NiPd₂Ta [P4/mmm], (001)-plane biaxial strain: -1.2% by PET-OMat-S (machine-learned potential) => volume 14.5 Å³/atom
Al₃Pd₂Ru [P4/mmm] by DFT-LDA => volume 13.5 Å³/atom
Mn₂LaSbAs [Cmcm] by r2SCAN meta-GGA (remark: doubtful) => volume 22.8 Å³/atom
Sc2C [R-3m] by GGA-PBEsol => volume 17.3 Å³/atom
GeO₂ [Ima2] by N12 => volume 19.9 Å³/atom [experimental value: GeO2 (P42/mnm): volume = 9.20 Å³/atom (diffraction)]
Hg₅SeTe₄ [R3m] by GGA-PBEsol => volume 33.3 Å³/atom
Ga₂IBr [C2/m] by optPBE-vdW => volume 36.6 Å³/atom
Heusler AlCo₂Ti [Fm3̄m] by SOGGA => volume 11.9 Å³/atom
ZnMgSeTe [Cc] by HSE06 hybrid DFT => volume 27.9 Å³/atom
SiC₂N₄ [Pn3̄m], at 2 GPa by r2SCAN+D4 => volume 20.5 Å³/atom
Ga₃In₃Sb₂P₄ [Cm] by HSE06 hybrid DFT => volume 25.6 Å³/atom
AlPd [R3̄m] by TM => volume 14.1 Å³/atom
TiNbGe [I4/mmm] by r2SCAN meta-GGA => volume 16.4 Å³/atom
La2YScO6 [R3] by r2SCAN+D3(BJ) => volume 15.0 Å³/atom
Pb₃CdTe₄ [Pmm2] by SCAN => volume 33.5 Å³/atom
AlZnLa [P4/nmm] by HSE06 hybrid DFT => volume 24.1 Å³/atom
Li₆NO₅I [F4̄3m] by DFT-LDA => volume 10.4 Å³/atom
InV₂ [I4/mmm] by GGA-PBEsol => volume 15.5 Å³/atom
NbLu₂KO₆ [R3] by MACE-MPA-0 (machine-learned potential) => volume 14.4 Å³/atom
Ge₂C [I4₁/amd] by GFN1-xTB (tight binding) => volume 16.5 Å³/atom
Mg₂Na₂SbAs [P4mm], 1/1 superlattice by r2SCAN meta-GGA => volume 25.1 Å³/atom
W3As4 [I4/mmm] by r2SCAN meta-GGA => volume 16.2 Å³/atom
SnCoLa₂ [R3m] by vdW-DF3-opt1 => volume 24.6 Å³/atom
Hf2Si [I4/mcm], +1.2% biaxial strain in the (001) plane by HSEsol => volume 18.6 Å³/atom
AuCu3-type Pb₃La by GGA-PBEsol => volume 29.1 Å³/atom [experimental value: volume = 30.16 Å³/atom (diffraction)]
NiAs-type MgSe [P6₃/mmc] by r2SCAN meta-GGA => volume 20.5 Å³/atom
Au₂KCs₃As₂ [Pm] by HSE06 hybrid DFT => volume 36.1 Å³/atom
Al₇Cu [Pmmm] by GGA-PBEsol => volume 15.4 Å³/atom
Sn4Ge7Pb [P3m1] by SOGGA => volume 27.6 Å³/atom
Zr₃Se₂ [I4/mmm] by rVV10 => volume 22.5 Å³/atom
Ta₂SiGe₃ [P3m1] by optPBE-vdW => volume 23.8 Å³/atom
Sn₂Si₃ [Imm2] by optB88-vdW => volume 26.4 Å³/atom